With DD-r²SCANH with spin-orbit coupling, we obtain for SrPa2O6 (Cmmm) a calculated Eg of 4.32 eV.
With DD-r²SCANH with spin-orbit coupling, we obtain for Rb2SnO2F2 (I4/mmm) a calculated Eg of 4.88 eV.
Calculations on LuCu2ScS4 (Pmc21) with HSE06 yield a calculated Eg of 1.98 eV.
With HSEsol, we obtain for KAu3S2 (R-3m) a calculated Eg of 2.39 eV.
Calculations on AgInP2Se6 (P-31c) with HSE06 yield a calculated Eg of 1.45 eV.
With HSE06, we obtain for Cd(OH)2 (P-3m1) a calculated Eg of 3.43 eV. Measurements on Cd(OH)2 (P-3m1) find a band gap of 4.45 eV (nanostructure, 40 nm, optical absorption).
With HSE06, we obtain for PbMnTeO6 (P312) a calculated Eg of 2.56 eV.
Calculations on Ca2PdAg (Fm-3m) with PBE yield a calculated Eg of 0.00 eV.
With r²SCAN+U, we obtain for CoV2O6 (C2/c) a calculated Eg of 1.79 eV.
With HSE06, we obtain for CsMnScSe3 (Cmcm) a calculated Eg of 2.56 eV.
Calculations on DySI (R-3m) with PBE (remark: 4f levels left out) yield a calculated Eg of 2.66 eV.
Calculations on RbCuI4 (P42/m) with HSE06 yield a calculated Eg of 1.80 eV.
Calculations on B28O41Cl2 (C2) with r²SCAN+rVV10 yield a calculated Eg of 5.27 eV.
Calculations on LiVN2 (Cc) with r²SCAN yield a calculated Eg of 1.41 eV.
With PBE, we obtain for LaPtI (P4/nmm) a calculated Eg of 0.00 eV.
Calculations on Pr2(O2)3 (R-3c) with r²SCAN (remark: 4f levels left out) yield a calculated Eg of 4.02 eV.
Calculations on TlHg(NO2)3 (R3) with G0W0 with spin-orbit coupling yield a calculated Eg of 3.35 eV.
Calculations on YbAuBi (P63mc) with HSE06 yield a calculated Eg of 0.00 eV.
Calculations on CuSb2As2I (P-1) with HSE06 yield a calculated Eg of 0.44 eV.
Calculations on ordered Cs0.5Li0.5Br (P4/nmm) with HSE06 yield a calculated Eg of 5.53 eV.
With PBE, we obtain for karrooite (MgTi2O5) (Cmcm) a calculated Eg of 2.82 eV. When MgTi2O5 (Cmcm) is measured, the band gap is 3.4 eV (pseudobrookite).
With HSE06, we obtain for ThI2Br2 (P4bm) a calculated Eg of 2.67 eV.
Calculations on chalcopyrite CdSiP2 with HSE06 yield a calculated Eg of 1.98 eV. Experiment gives it a band gap of 2.2 eV.
Calculations on MgPb5 (R-3) with r²SCAN yield a calculated Eg of 0.00 eV.
Calculations on SmNi4Cd (F-43m) with r²SCAN (remark: 4f levels left out) yield a calculated Eg of 0.00 eV.
With r²SCAN, we obtain for LiNiAlGe (I4/mmm) a calculated Eg of 0.00 eV.
Calculations on RbVN2 (I-42d) with PBE yield a calculated Eg of 0.63 eV.
With r²SCAN, we obtain for TiPtPb (F-43m) a calculated Eg of 0.86 eV.
Calculations on LiTl2AuF6 (I4/mmm) with HSE06 yield a calculated Eg of 2.89 eV.
With HSE06, we obtain for Aurivillius-phase BaBi2Nb2O9 a calculated Eg of 2.87 eV. As measured, it has a band gap of 3.2 eV (powder, UV-visible absorption).
Calculations on chalcopyrite Ga0.5Al0.5As with HSE06 yield a calculated Eg of 2.08 eV.
Calculations on AcCdInO4 (P21/c) with r²SCAN yield a calculated Eg of 1.99 eV.